1. FeINaO$_6$ (space group P312, trigonal): PBEsol+SOC largest spin moment on one atom 1.683 μB, largest orbital moment on one atom, in size 0.026 μB
2. CuF3 (space group C2/m), -2.4% biaxial strain in the (001) plane, other dimensions held: PBEsol+D3(BJ) largest spin moment on one atom 1.010 μB
3. MnO$_4$Pd (space group P$\bar{1}$, triclinic): optB88-vdW largest spin moment on one atom 2.649 μB
4. CsF$_6$Os (space group R$\bar{3}$, rhombohedral): PBEsol largest spin moment on one atom 1.588 μB
5. MnNaSb (space group P4/nmm, tetragonal): HSE06 largest spin moment on one atom 4.597 μB [measured: ordered moment 4.08 μB (powder, for Mn, 24 K, neutron diffraction)]
6. Ag$_2$CuNi$_3$O$_6$ (space group C2/m, monoclinic): HSE06 largest spin moment on one atom 1.568 μB
7. Cs$_2$F$_5$Mo (space group P4/mmm, tetragonal), ε$_{biax}$ = +1.5% in the (001) plane: r2SCAN+SOC (remark: not the ground state) largest spin moment on one atom 2.563 μB, largest orbital moment on one atom, in size 0.060 μB
8. PuCl3 (space group P63/m), +4.5% biaxial strain in the (0001) plane, other dimensions held: SOGGA largest spin moment on one atom 5.011 μB, energy relative to the unstrained cell 19.63 meV/atom, mean in-plane stress, positive in tension 2.777 GPa
9. F$_6$OsRb (space group R$\bar{3}$m, rhombohedral), in the unit cell of CsOsF$_6$: HSE06 largest spin moment on one atom 1.731 μB
10. Br$_5$Cs$_2$MoO (space group I4mm, tetragonal), +3% (001) biaxial strain, out-of-plane dimension fixed: PBEsol+SOC largest spin moment on one atom 0.808 μB, largest orbital moment on one atom, in size 0.022 μB
11. ordered TaMoSe$_{2.5}$Te$_{1.5}$ (space group P3m1, trigonal): N12-SX largest spin moment on one atom 0.273 μB
12. Ag$_2$FeS$_4$V (space group Amm2, orthorhombic), in the unit cell of Ag$_2$FeSnS$_4$: HSE06 largest spin moment on one atom 3.603 μB
13. MnS (space group Cmc2$_1$, orthorhombic): MN15-L largest spin moment on one atom 4.416 μB [measured: MnS (α, Fm-3m): ordered moment 5 μB (for Mn, 4.2 K)]
14. K2MnCl4Br2 (space group I4/mmm), +1.2% biaxial strain in the (001) plane: r2SCAN+SOC largest spin moment on one atom 3.134 μB, largest orbital moment on one atom, in size 0.004 μB
15. CsLiMnTe$_2$ (space group I$\bar{4}$m2, tetragonal), ε$_{biax}$ = -1.6% in the (001) plane: LDA+U+SOC (remark: not the ground state) largest spin moment on one atom 4.515 μB, largest orbital moment on one atom, in size 0.018 μB
16. MnTe (space group Cmc2$_1$, orthorhombic), +2.4% axial strain in the [100] direction: LDA (VWN) largest spin moment on one atom 3.992 μB [measured: unstrained MnTe (NiAs type, P63/mmc): ordered moment 5 μB (for Mn)]
17. CrCuO$_2$ (space group Cmcm, orthorhombic), at 6 GPa: DD-r2SCANH largest spin moment on one atom 2.515 μB [measured: CrCuO2 (R-3m): ordered moment 2.8 μB (for Cr, give or take 0.2, the largest moment of an elliptical helix, at 5 K, by neutron diffraction, on a single crystal)]
18. BaCdO$_6$RuSr (space group Cm, monoclinic): HSE06 largest spin moment on one atom 1.168 μB, energy of mixing from Sr2RuCdO6 and Ba2RuCdO6 in the C2/m structure 4.760 meV/atom
19. BaLaO$_6$RuSr (space group R3, rhombohedral): HSE06 (remark: not the ground state) largest spin moment on one atom 1.891 μB
20. CsNdO$_2$ (space group R$\bar{3}$m, rhombohedral): HSE06 largest spin moment on one atom 2.912 μB
21. FeLa$_2$LiO$_6$ (space group R$\bar{3}$, rhombohedral): AM05 (remark: not the ground state) largest spin moment on one atom 2.321 μB
22. Hf$_6$In$_3$Nb$_2$V (space group Cmmm, orthorhombic): optPBE-vdW (remark: doubtful) largest spin moment on one atom 1.211 μB
23. CrF$_6$Ni (space group R$\bar{3}$, rhombohedral), in the unit cell of NiMoF$_6$: r2SCAN+SOC largest spin moment on one atom 1.909 μB, largest orbital moment on one atom, in size 0.091 μB
24. MnHg3Se4 (space group P-42m): r2SCAN largest spin moment on one atom 4.401 μB
25. MnO$_6$Sr$_2$W (space group I4/m, tetragonal): r2SCAN+rVV10 (remark: not the ground state) largest spin moment on one atom 4.296 μB [measured: MnO6Sr2W (P21/c): ordered moment 4.54 μB (for Mn, 2.4 K, neutron powder diffraction)]
26. F$_6$SrV (space group R$\bar{3}$m, rhombohedral), in the unit cell of BaVF$_6$: r2SCAN largest spin moment on one atom 0.850 μB
27. MnO (space group Cmc2$_1$, orthorhombic), ε$_{biax}$ = -1% in the (001) plane: r2SCAN0 largest spin moment on one atom 4.258 μB, energy relative to the unstrained cell 1.178 meV/atom, mean in-plane stress, positive in tension -1.455 GPa [measured: unstrained MnO (Fm-3m): ordered moment 5 μB (for Mn, neutron diffraction)]
28. Eu$_2$FeH$_6$ (space group Fm$\bar{3}$m, cubic): HSE06 largest spin moment on one atom 6.879 μB
29. NiO$_4$W (space group P2/c, monoclinic), ε$_{biax}$ = +3% in the (100) plane: HISS (remark: not the ground state) largest spin moment on one atom 1.792 μB, energy relative to the unstrained cell 17.77 meV/atom, mean in-plane stress, positive in tension 8.868 GPa [measured: NiO4W (P2/c): ordered moment 2.25 μB (for Ni, by neutron diffraction, on a single crystal)]
30. EuHO (space group R$\bar{3}$m, rhombohedral), -4.5% (0001) biaxial strain, out-of-plane dimension fixed: PBEsol+SOC largest spin moment on one atom 5.995 μB, largest orbital moment on one atom, in size 0.807 μB
31. Ba$_3$Cr$_2$S$_6$ (space group I4/mmm, tetragonal): HSE06 largest spin moment on one atom 2.862 μB, density of states within about 0.4 eV of the Fermi level 0.046 states/eV per atom, spin polarisation near the Fermi level 26.15 %
32. Be$_3$Mn$_3$Se$_4$Te$_2$ (space group P3m1, trigonal): HSE06 (remark: not the ground state) largest spin moment on one atom 4.550 μB